Simulation summary

LDA run on In3P2As in P3m1 finished: a = 4.154 Å, lattice parameter c = 20.50 Å, density = 5.219 g/cc, average nearest-neighbour interatomic distance = 2.542 Å, shortest In–X distance (X in the first shell) = 2.526 Å, longest In bond length in the first coordination shell = 2.610 Å
r²SCAN run on 8H-SiC in P63mc finished: a = 3.079 Å, lattice parameter c = 20.14 Å, density = 3.222 g/cc, average nearest-neighbour interatomic distance = 1.885 Å [experiment: a = 3.078, c = 20.108 Å (8H); SiC (hexagonal, P63mc): density = 3.17 g/cm³ (single crystal)]
PBE run on MgZnO2 in P-4m2 finished: a = 3.284 Å, lattice parameter c = 4.551 Å, density = 4.117 g/cc, average nearest-neighbour interatomic distance = 1.991 Å, minimum pair distance r_min around Zn sites = 2.011 Å
PBE run on YMnGe in Pnma finished: a = 7.040 Å, unit-cell edge length b = 4.144 Å, lattice parameter c = 7.975 Å [experiment: a = 7.043, b = 4.107, c = 8.17 Å (diffraction, on the paper's own axes)]
r²SCAN run on HfNbN2 in C2 finished: a = 10.89 Å, unit-cell edge length b = 6.407 Å, lattice parameter c = 5.446 Å, density = 11.12 g/cc, average nearest-neighbour interatomic distance = 2.183 Å, lattice angle β of the conventional cell = 109.7 °
r²SCAN run on rutile niobium dioxide, at 9 GPa finished: a = 4.897 Å, lattice parameter c = 2.850 Å, density = 6.069 g/cc, average nearest-neighbour interatomic distance = 1.978 Å, shortest Nb–X distance (X in the first shell) = 1.978 Å, longest Nb bond length in the first coordination shell = 2.058 Å [experiment: NbO2 (C4 (rutile type), P42/mnm) at ambient pressure: a = 4.82, c = 2.98 Å; NbO2 (rutile type, P42/mnm) at ambient pressure: density = 5.9 g/cm³]
PBE run on Pb2SSe in R-3m, uniaxial [0001] strain of +3% finished: a = 4.274 Å, lattice parameter c = 21.78 Å, density = 7.597 g/cc, average nearest-neighbour interatomic distance = 3.044 Å, shortest Pb–X distance (X in the first shell) = 3.024 Å, longest Pb bond length in the first coordination shell = 3.103 Å
PBE run on α-BFO finished: a = 5.619 Å, lattice parameter c = 14.02 Å, density = 8.127 g/cc, average nearest-neighbour interatomic distance = 2.025 Å [experiment: a = 5.579, c = 13.869 Å (rhombohedrally distorted perovskite, hexagonal setting, X-ray diffraction), density = 8.33 g/cm³ (rhombohedral R3c, powder, X-ray density, XRD Rietveld)]
PBEsol run on CeLaCo2Si2 in P4mm, +0.5% isotropic strain within the (001) plane finished: a = 4.003 Å, lattice parameter c = 6.870 Å, density = 6.835 g/cc, average nearest-neighbour interatomic distance = 2.527 Å, shortest Co–X distance (X in the first shell) = 2.302 Å, longest Co bond length in the first coordination shell = 2.330 Å
PBE+D3(BJ) run on ZrI4 in P2/c finished: a = 7.162 Å, unit-cell edge length b = 8.343 Å, lattice parameter c = 7.010 Å, density = 5.005 g/cc, average nearest-neighbour interatomic distance = 2.779 Å, lattice angle β of the conventional cell = 108.5 ° [experiment: density = 4.793 g/cm³ (monoclinic)]
PBEsol run on Ta2NbGe3Si3 in C2 finished: a = 4.850 Å, unit-cell edge length b = 8.414 Å, lattice parameter c = 6.650 Å, density = 9.264 g/cc, average nearest-neighbour interatomic distance = 2.598 Å, lattice angle β of the conventional cell = 90.15 °
PBE run on BaSrGa8 in C2/m, uniaxial [100] strain of +1% finished: a = 11.87 Å, unit-cell edge length b = 4.614 Å, lattice parameter c = 9.028 Å, density = 5.701 g/cc, average nearest-neighbour interatomic distance = 2.806 Å, shortest Ba–X distance (X in the first shell) = 3.497 Å
PBEsol run on InGaAl2Sb4 in Cm finished: a = 14.61 Å, unit-cell edge length b = 4.415 Å, lattice parameter c = 7.647 Å, density = 4.960 g/cc, average nearest-neighbour interatomic distance = 2.673 Å, lattice angle β of the conventional cell = 100.0 °
PBE run on In4AsN3 in P-43m, uniaxial [111] strain of +0.75% finished: a = 5.332 Å, density = 6.313 g/cc, average nearest-neighbour interatomic distance = 2.279 Å, shortest N–X distance (X in the first shell) = 2.243 Å, longest N bond length in the first coordination shell = 2.250 Å, average Poisson strain = -0.202 %
r²SCAN run on Ga3AsSb2 in P3m1, +1% isotropic strain within the (0001) plane finished: a = 4.277 Å, lattice parameter c = 10.32 Å, density = 5.358 g/cc, average nearest-neighbour interatomic distance = 2.565 Å, shortest As–X distance (X in the first shell) = 2.460 Å, longest As bond length in the first coordination shell = 2.576 Å
PBEsol run on lithium manganese(III) oxide in Fddd finished: a = 7.895 Å, unit-cell edge length b = 7.957 Å, lattice parameter c = 9.174 Å, density = 4.328 g/cc, average nearest-neighbour interatomic distance = 1.938 Å, shortest O–X distance (X in the first shell) = 1.900 Å [experiment: LiMnO2 (orthorhombic, Pmmn): density = 4.2 g/cm³]
r²SCAN run on HfW2Ti5C8 in C2/m finished: a = 20.33 Å, unit-cell edge length b = 3.090 Å, lattice parameter c = 5.351 Å, density = 8.745 g/cc, average nearest-neighbour interatomic distance = 2.168 Å, lattice angle β of the conventional cell = 95.04 °
PBE+D3(BJ) run on TaMoS2Se2 in P3m1, +1.5% isotropic strain within the (0001) plane finished: a = 3.336 Å, lattice parameter c = 24.60 Å, density = 6.989 g/cc, average nearest-neighbour interatomic distance = 2.500 Å, shortest S–X distance (X in the first shell) = 2.434 Å, longest S bond length in the first coordination shell = 2.459 Å
PBE run on TaGeSi in I4mm finished: a = 3.344 Å, lattice parameter c = 8.385 Å, density = 9.975 g/cc, average nearest-neighbour interatomic distance = 2.734 Å, shortest Si–X distance (X in the first shell) = 2.723 Å, longest Si bond length in the first coordination shell = 2.842 Å
PBEsol run on Ni3Sn4 in C2/m finished: a = 12.12 Å, unit-cell edge length b = 4.034 Å, lattice parameter c = 5.188 Å, density = 8.839 g/cc, average nearest-neighbour interatomic distance = 2.571 Å, lattice angle β of the conventional cell = 105.4 ° [experiment: a = 12.214, b = 4.06, c = 5.219 Å (diffraction, on the paper's own axes), density = 8.65 g/cm³ (298 K)]
rev-vdW-DF2 run on PbWS3Se in P3m1, at 3 GPa finished: a = 3.440 Å, lattice parameter c = 11.90 Å, density = 7.708 g/cc, average nearest-neighbour interatomic distance = 2.584 Å, mean Pb-site bond distance (CN = 6) = 2.757 Å
rev-vdW-DF2 run on WMoSe3Te in P3m1 finished: a = 3.360 Å, lattice parameter c = 26.64 Å, density = 8.218 g/cc, average nearest-neighbour interatomic distance = 2.578 Å
PBE run on Hf3P2S3 in P-62m, -4.5% isotropic strain within the (0001) plane finished: a = 6.786 Å, lattice parameter c = 3.651 Å, density = 7.909 g/cc, average nearest-neighbour interatomic distance = 2.486 Å, shortest Hf–X distance (X in the first shell) = 2.397 Å, longest Hf bond length in the first coordination shell = 2.753 Å
r²SCAN run on Ba2LaSbO6 in R-3 finished: a = 6.140 Å, lattice parameter c = 14.85 Å, density = 6.486 g/cc, average nearest-neighbour interatomic distance = 2.192 Å, minimum pair distance r_min around La sites = 2.366 Å